Q: What does PET-OMat-S (machine-learned potential) give for Fe2SeTe (P-6m2)?
A: The volume is 18.1 Å³ per atom.

Task: estimate the MACE-MPA-0+D3(BJ) (machine-learned potential) result for Na3LiC4 (Pmm2).
Answer: volume 15.9 Å³ per atom

Q: What does MACE-MPA-0 (machine-learned potential) give for SnSiGe2 (Fmm2)?
A: The volume is 20.8 Å³ per atom.

Q: What does SevenNet-0 (machine-learned potential) give for Sr3BaHF7 (Amm2)?
A: The volume is 17.7 Å³ per atom.

Q: What does PET-MAD-S 1.6 (machine-learned potential) give for ThCr2Si2-type BaRh2As2?
A: The volume is 21.5 Å³ per atom.

Q: What does DFT-PBEsol give for Zn5S3TeSe (P1)?
A: The volume is 21.4 Å³ per atom.

Q: What does DFT (r2SCAN) give for MgGeSn2O6 (R3)?
A: The volume is 12.3 Å³ per atom.

Task: estimate the Stillinger-Weber (force field) result for Cd4SSeTe2 (Cm).
Answer: volume 29.9 Å³ per atom

Task: estimate the DFT-PBE result for GaAl3N3P (P3m1).
Answer: volume 13.1 Å³ per atom

Task: estimate the DFT-PBEsol result for Rb2NaAgTi2O6 (C2).
Answer: volume 15.0 Å³ per atom

Q: What does MACE-MPA-0 (machine-learned potential) give for MnFeS2O8 (C2/m)?
A: The volume is 12.8 Å³ per atom.

Q: What does PET-MAD-S 1.6 (machine-learned potential) give for W3Mo (Cmmm)?
A: The volume is 15.9 Å³ per atom.

Q: What does PET-OMat-S (machine-learned potential) give for HfGeSi4N8 (P1)?
A: The volume is 10.9 Å³ per atom.

Task: estimate the DFT-PBEsol result for Hf3ZrO8 (I-42m).
Answer: volume 10.9 Å³ per atom

Task: estimate the PET-MAD-S 1.6 (machine-learned potential) result for K2PtC2 (P-3m1).
Answer: volume 23.5 Å³ per atom

In experiments on KTaO3 (Pm-3m), the volume is 12.69 Å³/atom (298 K, diffraction).
Task: estimate the DFT-PBE result for KTaO3 (Pm-3m).
Answer: volume 13.1 Å³ per atom

Q: What does MACE-MPA-0 (machine-learned potential) give for TaSiC2 (P3m1)?
A: The volume is 12.6 Å³ per atom.

Q: What does DFT-PBE give for CaGa2Si2 (I4/mmm)?
A: The volume is 20.1 Å³ per atom.

Task: estimate the PET-OMAD-S (machine-learned potential) result for K2HCl (R-3m).
Answer: volume 26.6 Å³ per atom

Q: What does DFT-PBEsol give for Sn3GeO8 (Immm)?
A: The volume is 11.5 Å³ per atom.

Task: estimate the PET-MAD-S 1.6 (machine-learned potential) result for In5P2As2Sb (I-4m2).
Answer: volume 28.5 Å³ per atom

Q: What does DFT-PBE give for HfTi3S7O (Amm2)?
A: The volume is 19.6 Å³ per atom.

Task: estimate the MACE-MPA-0 (machine-learned potential) result for FeNiB (Fmmm).
Answer: volume 8.9 Å³ per atom

Q: What does DFT (LDA) give for AlGaTeSe (P3m1)?
A: The volume is 26.4 Å³ per atom.